Calculated properties

When HfW2N3 (P-3m1) (keeping the HfNb2N3 lattice) is calculated with DFT-PBEsol, the theoretical energy band gap is 0.00 eV.
When Fe6PtNi5 (P4/mmm) (uniaxial [110] strain of -0.8%) is calculated with DFT-PBE, the V/N is 11.8 Å3/atom.
When hcp Al (P63/mmc) (+4.5% shear strain between [1-100] and [11-20]) is calculated with DFT-PBE (remark: doubtful: the differences between the cells may be largely numerical noise or rounding), the density of electronic states g(E) within roughly 0.2 eV on either side of the Fermi level is 0.421 states/eV per atom and the average electron speed at the Fermi level is 14.77 10⁵ m/s.
When a sheet of TaSe2 is calculated with PW91, the density of electronic states g(E) within roughly 0.2 eV on either side of the Fermi level is 0.597 states/eV per atom.
We ran DFT-r2SCAN on a sheet of W2Te3S (remark: doubtful) and found that its EA is 3.84 eV.
When In2GaAl3N6 (Cm) (biaxially strained by +1.5% in the (001) plane) is calculated with DFT-PBEsol, the V/N is 12.3 Å3/atom.
We ran PBE+D3(BJ) on TiMoS4 (Pm) (keeping the WMoS4 lattice) and found that its density of electronic states g(E) within roughly 0.2 eV on either side of the Fermi level is 0.555 states/eV per atom.
We ran DFT-r2SCAN on a sheet of Ge2In2S5 and found that its theoretical energy band gap is 0.78 eV.
Experiment gives CsCl (Pm-3m) a band gap of 8.3 eV. We ran PBE0@PBE on rock-salt CsCl (Fm-3m) and found that its theoretical smallest direct gap is 7.109 eV.
When Ni3Pd (Fm-3m) is calculated with MEAM (force field), the V/N is 12.1 Å3/atom.
When SnCdS2 (P4mm) (at a pressure of 2 GPa) is calculated with r2SCAN+rVV10, the crystal density is 5.433 g cm⁻³, the average nearest-neighbor distance is 2.645 Å and the average distance from the Cd site to its 4 nearest neighbors is 2.593 Å.
When TaNbC (P3m1) (+2.4% uniaxial strain along [1-100], other dimensions held) is calculated with DFT-PBE, the average nearest-neighbor distance is 2.201 Å, the minimum first-shell distance around Nb is 2.200 Å and the longest Nb–neighbour distance in the first coordination sphere is 2.235 Å.
We ran SCAN on Pt4GeSi (P-6m2) (at a pressure of 2.5 GPa) and found that its density of electronic states g(E) within roughly 0.2 eV on either side of the Fermi level is 0.422 states/eV per atom.
When Nb3Hf2C2N3 (Imm2) is calculated with DFT-PBE, the theoretical energy band gap is 0.00 eV.
We ran DFT-PBE on CeCu2Ge2 (I4/mmm) (biaxially strained by +0.75% in the (001) plane) and found that its V/N is 17.8 Å3/atom.
We ran DFT-PBE on NiPt (R-3m) and found that its c-axis Drude plasma frequency is 5.560 eV, its mean ρ0 × λ over crystal directions is 5.732 10⁻¹⁶ Ω m², its (ρλ)_ab is 5.196 10⁻¹⁶ Ω m² and its out-of-plane (c-axis) ρλ product is 7.224 10⁻¹⁶ Ω m².
We ran DFT-PBEsol on RbOH (P21/m) (+0.75% biaxial strain in the (010) plane) and found that its V/N is 16.6 Å3/atom.
We ran DFT-PBE on FeNiB2 (I-4m2) ((100) plane strained biaxially by +3.6%, remaining dimensions unchanged) and found that its average nearest-neighbor distance is 2.005 Å, its minimum first-shell distance around B is 1.810 Å and its longest B–neighbour distance in the first coordination sphere is 1.847 Å.
Experiment gives Sr3PbO (Pm-3m) a volume of 27.32 Å³/atom (diffraction). When antiperovskite Sr3PbO is calculated with DFT-PBEsol, the V/N is 26.8 Å3/atom.
We ran DFT-PBEsol on hexagonal Mg2Ni (P6222) (+0.75% biaxial strain in the (10-10) plane) and found that its density of electronic states g(E) within roughly 0.4 eV on either side of the Fermi level is 0.503 states/eV per atom, its strain energy is 0.821 meV atom⁻¹ and its direction-averaged in-plane stress σip (positive for tension) is 1.057 GPa.
When Hf2Zn (I4/mmm) is calculated with DFT (LDA), the density of electronic states g(E) within roughly 0.2 eV on either side of the Fermi level is 0.801 states/eV per atom and the average electron speed at the Fermi level is 3.819 10⁵ m/s.
When PbHfO2S (P4/mmm) (at a pressure of 2.5 GPa) is calculated with DFT-PBE, the V/N is 17.3 Å3/atom.
When Ti2CSi (Pmm2) (biaxially strained by +1.6% in the (001) plane) is calculated with DFT-PBEsol, the cell parameter a is 2.842 Å, the unit-cell edge length b is 3.003 Å, the length of lattice vector c is 6.363 Å, the crystal density is 4.153 g cm⁻³, the average nearest-neighbor distance is 2.272 Å and the minimum first-shell distance around Ti is 2.110 Å.
We ran DFT (LDA) on ZrN (zirconium(III) nitride) (F-43m) (remark: without LO-TO splitting) and found that its top zone-centre optical mode is 502 cm^-1.